Computed values

compound; symmetry; case; method; remark; result; experiment
tetragonal ordered In0.5Ga0.5N; #122; (001) biaxial strain, ε = -0.5%; HSE06 hybrid DFT; -; calculated band gap 1.6 eV; In0.5Ga0.5N (alloy, wurtzite, P63mc): band gap 1.75 eV (film, 295 K, optical absorption)
Li2CdI4; P-42m; -1.2% biaxial strain in the (001) plane; r2SCAN meta-GGA; -; "cell length a 6.372 Å; lattice constant c 6.358 Å; density 4.077 g cm⁻³; average nearest-neighbor distance 2.776 Å; minimum first-shell distance around I 2.769 Å; first-shell I bond distance (max.) 2.818 Å"; -
trigonal Ga2AlN3; #156; +2% uniaxial deformation along [0001]; vdW-DF3-opt1; -; "ΔE vs. the undeformed cell 5.041 meV per atom; applied uniaxial stress (σ > 0 for tension) 7.340 GPa"; -
Sn3Ge2S10; P-3m1; -; HSE06 hybrid DFT; -; calculated band gap 1.2 eV; -
MnZn4; Im-3m; -; PET-OMat-S (machine-learned potential); not the ground state; volume per atom 19 Å³/atom; -
rhombohedral CdZn3SeTe3; #160; -; r2SCAN meta-GGA; -; "density 5.590 g cm⁻³; average nearest-neighbor distance 2.581 Å; cell length a 8.637 Å; lattice constant c 10.63 Å; average nearest-neighbor distance around Zn (CN = 4) 2.616 Å"; -
rhombohedral Pb3MgS3Se; #160; -; DFT (PBEsol); -; formation energy from the elements -0.7 eV per atom; -
tetragonal AgCr2BiF8; #97; -; r2SCAN+rVV10; -; volume per atom 14 Å³/atom; -
monoclinic ordered Ge0.25Si0.75; #10; -; r2SCAN meta-GGA; -; "cell length a 6.723 Å; unit cell dimension b 3.884 Å; lattice constant c 6.726 Å; density 3.146 g cm⁻³; average nearest-neighbor distance 2.363 Å; interaxial angle β in the conventional cell 109.5 degrees"; -
trigonal MgSc2GeO6; #164; (0001) biaxial strain, ε = +0.8%; r2SCAN meta-GGA; -; "ΔE vs. the undeformed cell 0.968 meV per atom; average in-plane stress (tensile positive) 1.623 GPa"; -
rhombohedral Rb4SnP2; #166; -; HSEsol; -; calculated band gap 0.0 eV; -
monoclinic Mo2WSe6; #8; pressure: 1.5 GPa; r2SCAN+D3(BJ); -; volume per atom 20 Å³/atom; -